KNaMg2Si4O10F2 (C2/m): calculated and measured properties

Volume. Calculations give 12.22 Å³/atom with PBEsol, 11.86 Å³/atom with r2SCAN+rVV10, 12.06 Å³/atom with r2SCAN, 12.51 Å³/atom with B3LYP, 12.04 Å³/atom with PET-MAD-S 1.6 (machine-learned potential), 12.66 Å³/atom with SevenNet-l3i5 (machine-learned potential) and 12.29 Å³/atom with HSE06. Measurements give 12.02 Å³/atom (diffraction).